- KGaTe2 (I-42d): r2SCAN meta-GGA volume 36 Å³/atom
- CuGa4MnSe8 (R3m): DFT (PBEsol) volume 21 Å³/atom
- K2SiAsP (Ima2), -2.4% [001] uniaxial strain: r2SCAN meta-GGA volume 28 Å³/atom
- Cd3SbBr3 (Pm-3m), (111) plane strained biaxially by -3.6%: N12 volume 27 Å³/atom
- NbMo3S2Se6 (P-6m2): GFN1-xTB (tight binding) (remark: doubtful: it relaxed to a cell whose proportions differ from the given one's by over 8%) volume 19 Å³/atom
- C2N2S2Se (Pnma), +2.4% biaxial strain in the (001) plane: r²SCAN+D3(BJ)-ATM volume 20 Å³/atom; vs experimental value: unstrained C2N2S2Se (Pnma): volume 20.37 Å³/atom (diffraction)
- Mg2ScNi9 (R-3m), (0001) plane strained biaxially by +2%: DFT (PBEsol) volume 13 Å³/atom
- C18H10Te4 (P-1): vdW-DF3-opt2 volume 13 Å³/atom
- SrBaHf2O6 (P4/mmm): SevenNet-0 (machine-learned potential) volume 15 Å³/atom
- PtPdLiGa (P4mm): PET-OMAD-S (machine-learned potential) volume 13 Å³/atom
- Cd5HgS3Te3 (Cm), (001) plane strained biaxially by -0.8%: HSE06 hybrid DFT volume 30 Å³/atom
- Ba2UMnO6 (Fm-3m): SOGGA11 volume 16 Å³/atom
- Ba2MgS2Br2 (I4/mmm), +3.6% biaxial strain in the (001) plane: DFT (PBEsol) volume 30 Å³/atom
- LaPdSi2 (Cmcm), (001) plane strained biaxially by +0.75%: HSE06 hybrid DFT volume 20 Å³/atom
- MgY2 (I4/mmm): DFT (PBEsol) volume 28 Å³/atom
- Ca2Rh3Pt (R-3m), under 7.5 GPa pressure: r2SCAN meta-GGA volume 17 Å³/atom
- VPdS2 (P-6m2): MACE-MPA-0 (machine-learned potential) volume 16 Å³/atom
- Co4InSn2Sb (I4/mmm): DFT-LDA volume 16 Å³/atom
- Zr2PtSiGe (I4/m): HSEsol volume 17 Å³/atom
- Ga3Al3P4Sb2 (P3m1): PET-OMAD-S (machine-learned potential) volume 23 Å³/atom
- EuMg5 (C2/m): MACE-MPA-0 (machine-learned potential) (remark: doubtful: it relaxed to a cell whose proportions differ from the given one's by over 8%) volume 26 Å³/atom; vs experimental value: EuMg5 (P63/mmc): volume 28.07 Å³/atom (diffraction)
- SrAu2Ga2 (Fddd): r2SCAN meta-GGA volume 23 Å³/atom
- Ba2Ga7Sn (P-4m2): DFT (PBEsol) volume 23 Å³/atom
- Al4Se4TeS (Pmm2), (100) plane strained biaxially by +1.5%: DFT (PBEsol) volume 28 Å³/atom
- Pb4GaVO8 (Cmmm), under 2 GPa pressure: r2SCAN meta-GGA volume 13 Å³/atom
- Ta7Cr (R-3m): optB88-vdW volume 17 Å³/atom
- Cu2HgSnSeTe3 (Cm): DFT (PBEsol) volume 28 Å³/atom
- Mn4FePtPd4 (P4mm): HSE06 hybrid DFT (remark: not the ground state) volume 15 Å³/atom
- C18H12N2S2 (P-1), at 4 GPa: r²SCAN+D3(BJ)-ATM volume 9 Å³/atom
- BaCu2O2 (I41/amd): rigid-ion Morse (force field) (remark: doubtful: it relaxed to a cell whose proportions differ from the given one's by over 8%) volume 16 Å³/atom; vs experimental value: volume 16.48 Å³/atom (diffraction)
- Ti2Rh4Ni2B (I4/mmm), -1% [110] uniaxial strain: r2SCAN meta-GGA volume 13 Å³/atom
- Al2TiO5 (Pnnm): MACE-MPA-0 (machine-learned potential) volume 12 Å³/atom